Computed values

When rhombohedral BaTiO₃ (-0.8% isotropic strain within the (0001) plane) is calculated with DFT-LDA, the mean atomic volume is 12.2 Å3/atom. Measurements on unstrained BaTiO3 (R3m) find a volume of 12.84 Å³/atom (diffraction). When SnSSe (space group P2₁/m, #11) is calculated with HSE06@PBE, the theoretical direct gap Eg,dir is 1.413 eV. When In₇P₄As₃ (space group Cm, #8) (+2.4% isotropic strain within the (001) plane) is calculated with PET-MAD-S 1.6 (machine-learned potential), the E_strain is 10.80 meV per atom and the average in-plane stress (tensile positive) is 2.676 GPa. We ran DFT (PBE) on Ge₃Si₇ (space group Cm, #8) (uniaxial ε_[100] = +2.4%, ε⊥ = 0) and found that its theoretical direct gap Eg,dir is 0.582 eV. We ran DFT (PBEsol) on GaAlBN3 (space group P3m1) and found that its hole effective mass mh* harmonically averaged over directions is 0.565 m_0. We ran DFT (PBE) on fcc Al and found that its density of electronic states g(E) within roughly 0.2 eV on either side of the Fermi level is 0.391 states/eV per atom, its average band velocity magnitude at EF is 14.99 10⁵ m/s, its Hill shear modulus is 33.40 GPa, its Hill-averaged Young's modulus is 87.95 GPa, its elastic stiffness c11 is 117.1 GPa and its elastic stiffness c12 is 61.45 GPa. Experimentally, it has a shear modulus of 26 GPa (fcc), a Young's modulus of 69 GPa (wire), a C11 of 108.2 GPa (fcc, single crystal, 298 K) and a C12 of 61 GPa (single crystal, 300 K). We ran PBE+U on MnFeP₂O₈ (space group Pmc2₁, #26) and found that its E_f is -2.39 eV per atom. When Pb₃F₅I (space group Cmc2₁, #36) (+2.4% shear deformation between [010] and [100]) is calculated with r2SCAN meta-GGA, the theoretical VBM–CBM gap is 3.47 eV. When La₄Ni₃Sn₈ (space group Pmm2, #25) is calculated with DFT (PBE), the E_f is -0.66 eV per atom. We ran DFT-LDA on WTaS₃Se (space group P3m1, #156) and found that its mean atomic volume is 18.3 Å3/atom. When a 2D sheet of HfZrS₂Se₂ (under an in-plane biaxial strain of +1%) is calculated with DFT (PBEsol), the theoretical direct gap Eg,dir is 0.747 eV. We ran r2SCAN meta-GGA on delta′-NbN (space group P63/mmc) (started as NiAs type) and found that its density of electronic states g(E) within roughly 0.2 eV on either side of the Fermi level is 0.282 states/eV per atom, its average band velocity magnitude at EF is 4.771 10⁵ m/s and its energy relative to the WC-type phase is 208.0 meV per atom. We ran DFT (PBEsol) on NaGe₃ (space group Pm-3m, #221) and found that its orientation-averaged ρλ product is 6.462 10⁻¹⁶ Ω m², its Poisson's ratio from the Hill-averaged bulk and shear moduli is 0.350, its longitudinal wave velocity of the polycrystalline aggregate is 3.909 km s⁻¹, its transverse acoustic velocity vT in polycrystalline form is 1.878 km s⁻¹ and its Debye temperature derived from elastic moduli is 236.0 K. We ran LDA+U on HfZrO₄ (space group R-3m, #166) and found that its average electron effective mass is 0.83 m_0. When Ge₃N₄ (space group P31c, #159) (+3% isotropic strain within the (0001) plane) is calculated with DFT-LDA (remark: doubtful), the hole effective mass mh* harmonically averaged over directions is 1.267 m_0 and the E_strain is 23.91 meV per atom. When MgZnSSe (space group P3m1) is calculated with DFT (PBE), the a-axis lattice constant is 4.038 Å, the unit-cell parameter c is 26.48 Å, the crystal density is 3.566 g/cm^3, the ⟨dNN⟩ is 2.448 Å, the shortest bond length from Mg to its first coordination sphere is 2.459 Å and the maximum distance from Mg to its first-shell neighbors is 2.590 Å. We ran PBEsol+D3(BJ) on LiCuS (space group F-43m, #216) and found that its mean atomic volume is 13.2 Å3/atom. We ran DFT (PBE) on ZrTiO₄ (space group Cmmm, #65) and found that its crystal density is 4.734 g/cm^3, its ⟨dNN⟩ is 2.006 Å, its a-axis lattice constant is 6.708 Å, its b lattice parameter is 6.779 Å, its unit-cell parameter c is 3.133 Å and its ⟨dNN⟩ (Zr site, 6-fold coordination) is 2.100 Å. Experiment gives ZrTiO4 (orthorhombic, Pbcn) a density of 5.15 g/cm³ (theoretical density from unit cell). We ran PET-OMAD-S (machine-learned potential) on NbTa2CN2 (space group P-6m2) (remark: without LO-TO splitting) and found that its highest phonon wavenumber at q = 0 (without LO–TO splitting) is 654 cm⁻¹. We ran DFT (PBE) on AgRhPtBi (space group F-43m, #216) (fixed LiRhPtBi cell) and found that its theoretical VBM–CBM gap is 0.00 eV. We ran PBE0@PBE on NaLiNb₂O₆ (space group R3, #146) (+2% isotropic strain within the (0001) plane) and found that its theoretical VBM–CBM gap is 5.67 eV. We ran SevenNet-l3i5 (machine-learned potential) on rock-salt TiN (space group Fm-3m) (-2% uniaxial strain along [001]) (remark: without LO-TO splitting) and found that its highest phonon wavenumber at q = 0 (without LO–TO splitting) is 551 cm⁻¹. When GeScSbS4 (space group I-4m2) is calculated with PET-OMat-S (machine-learned potential), the lowest optical phonon frequency at Γ (imaginary shown as negative) is -106.9 cm⁻¹. We ran DFT (PBEsol) on NiSi (space group F-43m, #216) (remark: doubtful: it includes the strain energy of another functional's geometry) and found that its E − E(Pnma) is 842.8 meV per atom.